Formula, Symmetry, Case, Theory, Remark, Result, observed
Cr2WMoN4, Pmm2, +1.5% biaxial strain in the (001) plane, GGA-PBEsol, -, net magnetization 0.26 μ_B/atom, -
Pb2TiTaO6, P4/mmm, -, GGA-PBEsol, -, electronic DOS in a window of about ±0.2 eV centered on the Fermi energy 0.293 states/eV per atom; spin polarization ratio near the Fermi energy 16.06 %; largest local spin magnetic moment μ_spin 0.341 μ_B, -
cubic CdS, "F-43m, No. 216", +3% uniaxial strain along [001], PET-OMAD-S (machine-learned potential), -, V/N 24.8 Å^3/atom, unstrained CdS (F-43m): volume = 24.81 Å³/atom (diffraction)
MnGa2SiO6, "P-6m2, No. 187", -, GGA-PBEsol, -, V/N 10.5 Å^3/atom, -
hexagonal close-packed Pd, -, -, GGA-PBEsol, without LO-TO splitting, ω_max(Γ) 224 cm⁻¹, -
PbAl2TiO6, "P-3m1, No. 164", -, r²SCAN, -, electronic DOS in a window of about ±0.2 eV centered on the Fermi energy 0.380 states/eV per atom; largest local spin magnetic moment μ_spin 0.000 μ_B, -
γ-ZrH, P42/mmc, -, rev-vdW-DF2, -, V/N 13.1 Å^3/atom, volume = 13.01 Å³/atom (diffraction)
CrFe2B3, "Amm2, No. 38", -, GGA-PBEsol, -, formation enthalpy -0.47 eV atom⁻¹, -
HfTiGe2O8, "Pm, No. 6", -, GGA-PBEsol, -, calculated smallest direct gap 3.512 eV, -
CrSb2, "Fdd2, No. 43", -, SevenNet-0 (machine-learned potential), -, V/N 22.8 Å^3/atom, CrSb2 (Pnnm): volume = 22.59 Å³/atom (diffraction)
Sb2GaP2As, "Imm2, No. 44", -, GGA-PBEsol, -, V/N 20.9 Å^3/atom, -
AlB3N2P2, "P-6m2, No. 187", -, r2SCAN+rVV10, -, calculated energy band gap 0.19 eV, -
Y2Hf2O5Se2, "I4/mmm, No. 139", at 4 GPa, GGA-PBEsol, without LO-TO splitting, ω_max(Γ) 892 cm⁻¹, -
Au2ScGaSe4, P-3m1, -, SevenNet-0 (machine-learned potential), -, B_0 53 GPa, -
LaLuY2O6, "P3m1, No. 156", -0.75% biaxial strain in the (0001) plane, MACE-MPA-0 (machine-learned potential), -, E_strained − E_unstrained 1.231 meV/atom; ⟨σ_∥⟩ (tension positive) -1.876 GPa, -
Na5LiSe6, "P-62m, No. 189", +1.6% uniaxial strain along [001], GGA-PBEsol, -, calculated energy band gap 0.00 eV, -
sarcopside-type Ni3P2O8, P21/c, -, PBE+U, -, net magnetization 0.00 μ_B/atom, -
Zr2Se3Te, "Cm, No. 8", -, PBE+D3(BJ), -, V/N 25.5 Å^3/atom, -
Cd6S5Se, "P3m1, No. 156", "+1.6% biaxial strain in the (10-10) plane, other dimensions held", GGA-PBEsol, -, ⟨d_NN⟩ 2.554 Å; distance from sulfur to the closest atom in its first coordination shell 2.546 Å; d_max from S to its first coordination shell 2.554 Å, -
InAlB2N4, "P-6m2, No. 187", -, DFT-LDA, -, calculated energy band gap 0.00 eV, -
RbH, "Fm-3m, No. 225", on the lattice of KH, r²SCAN, -, CBM effective mass 0.46 m₀, -
TiSiC2, Cm, -, HSE06+D3(BJ), -, calculated energy band gap 1.70 eV, -
LiPt4Au2Cd, "Pmmm, No. 47", -, DFT-LDA, -, V/N 15.3 Å^3/atom, -
LuScO2Cl2, "P4mm, No. 99", -, SevenNet-l3i5+D3(BJ) (machine-learned potential), doubtful: it relaxed to a cell whose proportions differ from the given one's by over 8%, softest optical mode frequency at q = 0 (negative if unstable) 83.15 cm⁻¹, -